Calculated properties

Nb4TaC2N3 (#6) by DFT-PBE => density 9.242 g/cm³, mean distance to the nearest neighbour 2.237 Å, lattice constant a 5.184 Å, lattice constant b 2.866 Å, lattice constant c 7.915 Å, β of the conventional cell 109.1 °
PdAu2 intermetallic (#139), (001) facet, film 18.1 angstroms in thickness by DFT-PBE => mean distance to the nearest neighbour 2.833 Å, distance between the film's outermost nuclei 15.70 Å, shortest distance between two atoms 2.827 Å
ε-molybdic oxide, sheet, 2 ML by optB88-vdW => ionization energy 8.52 eV; vs experiment: MoO3 (Pnma): ionisation energy = 9.5 eV
BaPtSi (barium platinum silicide), (001) film, thickness t ≈ 10 Å (ordered-cell indices) by DFT-PBE => density of states within about 0.2 eV of the Fermi level 0.533 states/eV per atom
cesium hexabromoplatinate(IV), (110) film, approximately 8 Å thick, with I on the outermost Br sites by WC => electron affinity 4.74 eV
YTh intermetallic (#123) by DFT-r2SCAN => density 8.214 g/cm³, mean distance to the nearest neighbour 3.575 Å, mean distance from Th to its 12 nearest neighbours 3.580 Å, mean distance from Y to its 12 nearest neighbours 3.580 Å
rhombohedral CrCl3 (R-3) by r²SCAN+rVV10 => largest spin moment on one atom 2.955 μB; vs experiment: ordered moment = 2.86 μB (for Cr, at 5.5 K, by neutron diffraction, on a single crystal)
PdNb2S6 (palladium niobium sulfide) (#12) by vdW-DF-cx => formation energy -1.04 eV per atom
trisilicon tetranitride, (0001) film, approximately 7 Å thick, with P on the outermost N sites by HSE06@PBE => ionization energy 6.72 eV
In2AlP2As (Cm) by revPBE => formation energy -0.35 eV per atom
SnWTe4 (tin tungsten telluride) (#187), antimony on the tellurium site (next to 3 W), dopant: Sb, 25% by DFT-r2SCAN => density of states within about 0.4 eV of the Fermi level 0.697 states/eV per atom
NbWS4 (niobium tungsten sulfide) (#51), sheet, layer number N = 1 by PBE+D3(BJ) => work function 5.87 eV
ordered InTe0.5Se0.5 (#31) by TPSS => hole mass (harmonic mean over directions) 0.558 m_e
KNaI2 (R-3m), (11-20) surface, 7.1 Å film by PBE+D4 => ionization energy 5.25 eV
face-centered cubic cobalt metal, (111) facet, film 10.1 angstroms in thickness by RPBE => surface energy 1.90 J/m²; vs experiment: Co (Fm-3m): mean surface energy = 1.95 J/m² (solid at melting point)
In3PSb2 (#156), germanium on the antimony site (site 2 of 2), dopant: Ge, 12.5% by DFT-PBEsol => density of states within about 0.4 eV of the Fermi level 0.144 states/eV per atom
Al5P3As2 (Imm2) by PET-MAD-S 1.6 (machine-learned potential) => elastic Debye temperature 463.8 K
ordered CdSe0.5Te0.5 (#160), neutral tellurium on the selenium site, 28-atom host supercell by DFT-r2SCAN => mean outward shift of the defect site's first shell of neighbours 0.136 Å, largest shift of a host atom 0.151 Å
Sc4InAlN6 (C2/m) by DFT-r2SCAN => volume 11.1 Å³ per atom
lutetium dihydride (#139), neutral hydrogen self-interstitial, -2% biaxial (001) strain, 24-atom supercell, H-rich conditions by PET-MAD-S 1.6 (machine-learned potential) => formation energy -0.19 eV
cuprite (dicopper oxide), (111) facet, film 7.3 angstroms in thickness by rigid-ion Morse (force field) => surface energy 0.73 J/m²
Ti3IrSi4 (titanium iridium silicide) (#6), neutral vacant silicon site (site 4 of 4), 32-atom host supercell by DFT-PBE => density of states within about 0.4 eV of the Fermi level 0.621 states/eV per atom
marcasite iron ditelluride (#58) by DFT-PBEsol => density of states within about 0.4 eV of the Fermi level 0.270 states/eV per atom
metallic lithium (#166) by DFT-PBEsol => resistivity times mean free path, ρλ (along c) 9.368 10⁻¹⁶ Ω m²
distrontium nitride (#166) by DFT-PBEsol => lattice constant a 3.790 Å, lattice constant c 20.67 Å, density 3.666 g/cm³, mean distance to the nearest neighbour 2.576 Å, shortest distance between two atoms 2.576 Å; vs experiment: a = 3.85 Å, density = 3.547 g/cm³ (X-ray)
alpha-bismuth trioxide (#14), (010) facet, film 8.1 angstroms in thickness by DFT (LDA) => ionization energy 5.05 eV
Sr4InBi (P4mm) by DFT-PBE (remark: doubtful) => density of states within about 0.4 eV of the Fermi level 0.764 states/eV per atom
TiMo (Pm-3m), Ta substituting for Mo, 1 in 16 by DFT-PBEsol => substitution energy 0.25 eV
Rb3Bi (P63/mmc), neutral Bi vacancy, 24-atom cell by DFT-PBE => density of states within about 0.4 eV of the Fermi level 0.288 states/eV per atom
KAuF4 (I4/mcm), Se substituting for F, 1 in 16 by DFT-PBE => substitution energy 3.39 eV
ordered W0.5Mo0.5C (#187) by PET-MAD-S 1.6 (machine-learned potential) => formation energy -0.21 eV per atom
ScGaAlN3 (Imm2), (010) surface, 8.8 Å film by PET-OMat-S (machine-learned potential) => surface energy 0.89 J/m²